First-principles data

At the r2SCAN+D3(BJ) level, LuHAt₂ (P6₃/mmc, No. 194) (4 GPa) shows a volume per atom of 25 Å³ per atom.

At the HSE12s level, Zr3N (P6322) shows a volume per atom of 18 Å³ per atom.

According to PET-OMat-S (machine-learned potential), Hf₂TaIn (P4/mmm, No. 123) has a volume per atom of 21 Å³ per atom.

At the HSE06 level, AgSbSn₂ (P4/mmm, No. 123) shows a volume per atom of 25 Å³ per atom.

At the MACE-MPA-0 (machine-learned potential) level, SrCaTiPtO₆ (I4̄, No. 82) shows a volume per atom of 12 Å³ per atom.

At the r2SCAN+D3(BJ) level, BiSb₃Se₄Te₂ (Cm, No. 8) shows a volume per atom of 29 Å³ per atom.

At the r2SCAN level, InAl₄SbAs₄ (R3m, No. 160) shows a volume per atom of 25 Å³ per atom.

At the PET-OMAD-S+D3(BJ) (machine-learned potential) level, montroydite (mercury monoxide) (Pnma, No. 62) (+2% biaxial strain parallel to (001)) shows a volume per atom of 16 Å³ per atom. In experiments on unstrained HgO (Pnma), the volume is 16.07 Å³/atom (diffraction).